Formula	Space group	Case	Theory	Remark	Result	experiment
2H-CuGaO2	-	biaxial ε∥ = -1%, (11-20) plane	LDA	-	electron effective mass 0.51 m0	-
Mo3ReS5Se3	#156	biaxial ε∥ = +1.6%, (0001) plane	LDA	-	net magnetic moment μ 0.00 μ_B/atom	-
Mg2MnO6Ti	#123	-	PBE	not the ground state; doubtful	near-Fermi-level density of states (DOS, window half-width ≈ 0.2 eV) 0.061 states/eV per atom; DOS spin polarization near EF 36.81 %	-
BaCo2As2	I4/mmm	+1.5% biaxial strain in the (001) plane	PBEsol	-	lattice parameter a 3.878 Å; lattice constant c 12.52 Å; theoretical density 7.145 g cm⁻³; mean nearest-neighbour distance 2.505 Å; minimum distance from Co to its nearest neighbors 2.298 Å; longest Co–neighbour distance in the first coordination sphere 2.298 Å	unstrained BaCo2As2 (ThCr2Si2-type tetragonal, I4/mmm): a = 3.958, c = 12.67 Å (x-ray diffraction)
ordered ZrS0.5SeTe0.5	-	freestanding sheet, both in-plane lattice constants changed by -1%	PBE	doubtful	near-Fermi-level density of states (DOS, window half-width ≈ 0.2 eV) 0.155 states/eV per atom	-
AlBN2	#156	under uniaxial strain of -2% in the [11-20] direction	HSEsol	-	calculated minimum direct band gap 6.384 eV	-
Cd6Te5Se	P31m	+2.4% biaxial strain in the (0001) plane	r2SCAN	-	harmonic average of the effective mass of holes over crystal directions 0.221 m0; E_strained − E_unstrained 8.213 meV/atom; average in-plane stress (tensile positive) 1.676 GPa	-
Li2Ag3In3	Cm	-1.5% biaxial strain in the (001) plane	PBE+D3(BJ)	-	E_strained − E_unstrained 3.211 meV/atom; average in-plane stress (tensile positive) -1.960 GPa	-